Calculated properties

Calculations on Zr3Al2N (P4132) with r²SCAN (remark: the magnetic order is undecided) yield a largest local moment of 0.07 μB, a saturation magnetisation μ_0M_s of 0.06 T and a magnitude of the spin polarization at the Fermi level of 30 %. Calculations on PrPd2O4 (I41/a) with r²SCAN (remark: 4f moments left out; the magnetic order is undecided) yield a largest local moment of 0.08 μB, a saturation magnetisation μ_0M_s of 0.04 T, a magnitude of the spin polarization at the Fermi level of 31 % and an energy advantage of parallel spin alignment over the best alternative arrangement of 1 meV per magnetic atom. With r²SCAN, we obtain for Ba3BiO (P63/mmc) (remark: the magnetic order is undecided) a largest local moment of 0.04 μB, a saturation magnetisation μ_0M_s of 0.05 T and a magnitude of the spin polarization at the Fermi level of 40 %. With r²SCAN, we obtain for Sc5O2 (C2/c) a largest local moment of 0.27 μB, a saturation magnetisation μ_0M_s of 0.00 T and a magnitude of the spin polarization at the Fermi level of 0.00 %. Calculations on Fe12SiB5 (I422) with r²SCAN yield a largest local moment of 2.41 μB, a saturation magnetisation μ_0M_s of 1.86 T, a magnitude of the spin polarization at the Fermi level of 58 % and an energy advantage of parallel spin alignment over the best alternative arrangement of 138 meV per magnetic atom. With r²SCAN, we obtain for MnSn4 (I4/mmm) a largest local moment of 3.80 μB, a saturation magnetisation μ_0M_s of 0.33 T, a magnitude of the spin polarization at the Fermi level of 9 % and an energy advantage of parallel spin alignment over the best alternative arrangement of 32 meV per magnetic atom. With r²SCAN, we obtain for Ti2Mn (I4/mmm) a largest local moment of 0.62 μB, a saturation magnetisation μ_0M_s of 0.30 T, a magnitude of the spin polarization at the Fermi level of 57 % and an energy advantage of parallel spin alignment over the best alternative arrangement of -27 meV per magnetic atom. Calculations on Pt4V2O9 (C2/c) with r²SCAN+U yield a largest local moment of 0.73 μB, a saturation magnetisation μ_0M_s of 0.00 T and an energy advantage of parallel spin alignment over the best alternative arrangement of -3 meV per magnetic atom. With r²SCAN, we obtain for V5ZnGa4 (P4/mmm) a largest local moment of 1.77 μB, a saturation magnetisation μ_0M_s of 0.00 T, a magnitude of the spin polarization at the Fermi level of 0.00 % and an energy advantage of parallel spin alignment over the best alternative arrangement of -112 meV per magnetic atom. With r²SCAN, we obtain for Ba3Fe2O6 (I4/mmm) a largest local moment of 3.57 μB, a saturation magnetisation μ_0M_s of 0.00 T and an energy advantage of parallel spin alignment over the best alternative arrangement of -227 meV per magnetic atom. Calculations on Mg3Fe2O7 (Cmc21) with r²SCAN+U yield a largest local moment of 3.31 μB, a saturation magnetisation μ_0M_s of 0.00 T and an energy advantage of parallel spin alignment over the best alternative arrangement of -14 meV per magnetic atom. Calculations on MnFeCo2 (P4/mmm) with r²SCAN yield a largest local moment of 3.12 μB, a saturation magnetisation μ_0M_s of 2.30 T, a magnitude of the spin polarization at the Fermi level of 51 % and an energy advantage of parallel spin alignment over the best alternative arrangement of 191 meV per magnetic atom. Calculations on Sc2C (P-3m1) with r²SCAN yield a largest local moment of 0.10 μB, a saturation magnetisation μ_0M_s of 0.00 T, a magnitude of the spin polarization at the Fermi level of 0.00 % and an energy advantage of parallel spin alignment over the best alternative arrangement of -24 meV per magnetic atom. Calculations on CeB2C (R-3m) with r²SCAN yield a largest local moment of 0.61 μB, a saturation magnetisation μ_0M_s of 0.00 T, a magnitude of the spin polarization at the Fermi level of 0.00 % and an energy advantage of parallel spin alignment over the best alternative arrangement of -10 meV per magnetic atom. In experiments on Mn5Ge3 (P63/mcm), the ordered moment is 2.6 μB (hexagonal D8_8 Mn5Si3-type, for Mn, magnetometry) and the saturation magnetisation is 1.24 T. Calculations on Mn5Ge3 (P63/mcm) with r²SCAN+rVV10 yield a largest local moment of 3.42 μB, a saturation magnetisation μ_0M_s of 1.60 T, a magnitude of the spin polarization at the Fermi level of 10 % and an energy advantage of parallel spin alignment over the best alternative arrangement of 18 meV per magnetic atom. With r²SCAN, we obtain for TiCr3Al2C2 (P3m1) a largest local moment of 1.44 μB, a saturation magnetisation μ_0M_s of 0.00 T, a magnitude of the spin polarization at the Fermi level of 0.00 % and an energy advantage of parallel spin alignment over the best alternative arrangement of -54 meV per magnetic atom. Calculations on ReCo2B4 (Immm) with r²SCAN (remark: the magnetic order is undecided) yield a largest local moment of 0.42 μB, a saturation magnetisation μ_0M_s of 0.21 T, a magnitude of the spin polarization at the Fermi level of 17 % and an energy advantage of parallel spin alignment over the best alternative arrangement of 0.0 meV per magnetic atom. Calculations on ScCoRu (Imma) with revTPSS yield a largest local moment of 0.93 μB, a saturation magnetisation μ_0M_s of 0.00 T, a magnitude of the spin polarization at the Fermi level of 0.00 % and an energy advantage of parallel spin alignment over the best alternative arrangement of -11 meV per magnetic atom. Calculations on LaTi4Se8 (R-3m) with r²SCAN (remark: the magnetic order is undecided) yield a largest local moment of 0.70 μB, a saturation magnetisation μ_0M_s of 0.10 T and a magnitude of the spin polarization at the Fermi level of 80 %. With r²SCAN, we obtain for TiMn (Pm-3m) a largest local moment of 2.16 μB, a saturation magnetisation μ_0M_s of 0.39 T and a magnitude of the spin polarization at the Fermi level of 72 %. With r²SCAN+U, we obtain for ZnCoTe3O8 (C2) a largest local moment of 2.58 μB, a saturation magnetisation μ_0M_s of 0.00 T and an energy advantage of parallel spin alignment over the best alternative arrangement of -12 meV per magnetic atom. With r²SCAN, we obtain for ZrVO4 (I41/a) a largest local moment of 0.74 μB, a saturation magnetisation μ_0M_s of 0.18 T and an energy advantage of parallel spin alignment over the best alternative arrangement of 2 meV per magnetic atom. With r²SCAN, we obtain for Mn2Co21B6 (Fm-3m) a largest local moment of 3.46 μB, a saturation magnetisation μ_0M_s of 1.50 T, a magnitude of the spin polarization at the Fermi level of 49 % and an energy advantage of parallel spin alignment over the best alternative arrangement of 22 meV per magnetic atom. Calculations on Ni2FeSbO6 (R3) with HSE06 yield a largest local moment of 4.01 μB, a saturation magnetisation μ_0M_s of 0.00 T and an energy advantage of parallel spin alignment over the best alternative arrangement of -25 meV per magnetic atom.